Computed values

[rVV10] C8H20Cu2I2N4S4 (P-1), at 0.5 GPa: volume per atom = 11.8 Å^3/atom [observed: C8H20Cu2I2N4S4 (P-1) at ambient pressure: volume = 12.75 Å³/atom (296 K, diffraction)]